Task: estimate the DFT-PBE result for ScBO3 (scandium orthoborate) (R-3c).
Answer: total magnetic moment per atom 0.00 μB per atom

Task: estimate the DFT-r2SCAN result for Na3MgNi4O8 (P2/m) (remark: the magnetic order is undecided).
Answer: total magnetic moment per atom 0.00 μB per atom

Task: estimate the r²SCAN+rVV10 result for Cs2HgCdCl6 (Fm-3m).
Answer: E_f -1.68 eV per atom

Q: What does r²SCAN+rVV10 give for GaSi2As (I-42d)?
A: The volumetric mass density is 3.91 g/cc and the cohesive energy of the solid is 3.93 eV per atom.

Q: What does DFT-HSE06 give for hexagonal gallium monotelluride (P6_3/mmc)?
A: The computed smallest valence-to-conduction band separation at the same k-point is 1.49 eV.
As measured, GaTe (P63/mmc) has a smallest direct gap of 1.45 eV (film, optical transmission).

Q: What does HISS give for Hg3Te2At2 (I213)?
A: The band gap calculated with HISS is 2.31 eV and the computed excess of the smallest direct bandgap over the fundamental bandgap at the HISS level is 0.07 eV.

Q: What does DFT-r2SCAN give for LiGaF4 (Cmmm)?
A: The total magnetic moment per atom is 0.00 μB per atom.

Task: estimate the DFT-r2SCAN result for Ac6Mn4P4O7 (P-4m2).
Answer: volumetric mass density 7.23 g/cc, energy above the convex hull of competing phases -109 meV atom⁻¹ and cohesive energy of the solid 5.72 eV per atom

Q: What does DD-r²SCANH with spin-orbit coupling give for MgHfF6 (Fm-3m)?
A: The computed Eg is 13.81 eV.

Q: What does DFT-r2SCAN give for Sr3NiRu2O9 (C2/c)?
A: The total magnetic moment per atom is 0.00 μB per atom.

Task: estimate the derived from G0W0@HSE06 result for Rb2O2 (dirubidium peroxide) (P4_2/mnm) (start: HSE06).
Answer: band gap increase from HSE06 to G0W0 1.75 eV

Q: What does PBEsol+DMFT at 600 K give for MnVO3 (Cc) (double counting: following, kelvin: 600)?
A: The proportion of states on the magnetic ions at that gap's poorer edge is 82 %.